We ran DFT-PBEsol on a neutral C vacancy in wurtzite SnC (space group P63mc) (36-atom cell, Sn-rich) and found that its formation energy is 2.2 eV.

We ran DFT (LDA) on the (0001) surface of C40 tantalum disilicide (slab thickness = 4.4 Å) and found that its computed band gap is 0.0 eV. In the lab, bulk TaSi2 (P6422) shows a band gap of 0 eV (a metal, no gap).

We ran DFT-PBEsol on the (11-20) surface of ordered Hg0.5Zn0.5Te (space group R3m) (slab thickness = 4.4 Å) and found that its ionization potential is 5.2 eV.

When the (1 1 0) surface of tetrataenite (NiFe) (slab thickness = 10.7 Å) is calculated with DFT-PBE, the largest spin moment on one atom is 2.977 μB.

When a (110) surface slab of copper (roughly 9 Å in thickness, outermost Cu sites occupied by Au) is calculated with DFT-PBEsol, the work function is 4.9 eV.

When the (0 0 1) surface of pyrite-type osmium disulfide (slab thickness = 5.6 Å) is calculated with DFT-PBEsol, the computed band gap is 0.6 eV. Experimentally, bulk OsS2 (Pa-3) has an optical gap of 2.0 eV (300 K, direct).

When Ag4SO (space group P-43m) is calculated with DFT-PBE, the computed band gap is 0.7 eV.

When Sr3Si6N2O12 (space group P-3) is calculated with DFT (r2SCAN), the electron effective mass is 0.49 m_e.

We ran DFT-PBEsol on the (11-20) surface of BeZnS2 (space group R3m) (3.6 Å film) and found that its electron affinity is 2.8 eV.

When Ta2Nb2AsP3 (space group C2) is calculated with PET-OMAD-S (machine-learned potential), the bulk modulus is 185 GPa.

When the (0 1 0) surface of HfPtSi2 (space group Pmc2_1) (slab thickness = 6.8 Å) is calculated with DFT (r2SCAN) (remark: doubtful: it includes the strain energy of another functional's geometry), the surface energy is 2.6 J/m2.

When the (1 0 0) surface of monoclinic gallium(III) oxide (slab thickness = 11.9 Å) is calculated with DFT-PBE, the ionization potential is 7.0 eV.